Calculated properties

## ScCu2 in P6/mmm, at 3 GPa
AM05 results
DOS near EF (about ±0.2 eV): 0.720 states/eV per atom
⟨vF⟩: 4.496 10⁵ m/s

## ScCl3 in R-3
DFT-LDA results
average volume per atom: 23.4 Å³/atom
experimental value: volume 26.11 Å³/atom (293 K, diffraction)

## LiTaO3 in Cmcm
MACE-MPA-0 (machine-learned potential) results
ΔHf: -2.71 eV per atom
experimental value: LiTaO3 (rhombohedral, R3c): formation enthalpy -1416 kJ/mol (powder, 298 K, oxide melt solution calorimetry with thermochemical cycle)

## Cs3Tl2Cl5 in P4/mmm
PET-MAD-S 1.6 (machine-learned potential) results
average volume per atom: 32.4 Å³/atom

## ordered Cd0.25Hg0.375Zn0.375S in P3m1
WC results
remark: doubtful: it includes the strain energy of another functional's geometry
ΔHf: -0.47 eV per atom

## LiMo3S6 in P-3m1, 3 GPa
PBE+D3(BJ) results
average volume per atom: 15.2 Å³/atom

## Au3Cd in Pm-3m, 12 GPa
AM05 results
remark: doubtful
⟨vF⟩: 11.00 10⁵ m/s

## TaWCr2P4 in Amm2
optB88-vdW results
average volume per atom: 14.0 Å³/atom

## Al2PSb in R3m, +1.2% shear strain between [1-100] and [11-20]
SevenNet-l3i5+D3(BJ) (machine-learned potential) results
lowest zone-centre optic mode frequency (negative when imaginary): 78.89 cm^-1

## ordered Sn0.25Si0.75O2 in P3, -1.5% isotropic strain within the (0001) plane
DFT (PBEsol) results
electron band mass: 0.73 m₀

## Co6CuSn4 in R-3m
DFT (PBE) results
cell length a: 5.321 Å
length of lattice vector c: 20.11 Å

## CoPdNi6 in P4/mmm
DFT-LDA results
net magnetic moment μ: 0.72 μB per atom

## HfPtSi in F-43m
PET-OMat-S+D3(BJ) (machine-learned potential) results
bulk modulus B: 166 GPa

## ordered Sn0.25Ge0.25Si0.5O2 in P3, +2.4% isotropic strain within the (0001) plane
PBE+D3 results
electron band mass: 0.64 m₀

## tetragonal BaTiO3, -0.75% isotropic strain within the (100) plane
DFT (PBEsol) results
length of lattice vector c: 4.006 Å
density: 6.181 g/cm³
average distance from each atom to its closest neighbor: 2.090 Å
shortest O–neighbor distance in the first coordination shell: 1.861 Å
first-shell O bond distance (max.): 1.993 Å
strain along the (100) plane normal: 0.512 %
experimental value: unstrained BaTiO3 (tetragonal, P4mm): a = 3.995, c = 4.034 Å (298 K), density 6.02 g/cm³ (calculated from crystal structure)

## YCrO3 in R-3c
DFT-LDA results
remark: not the ground state
computed bandgap energy: 0.19 eV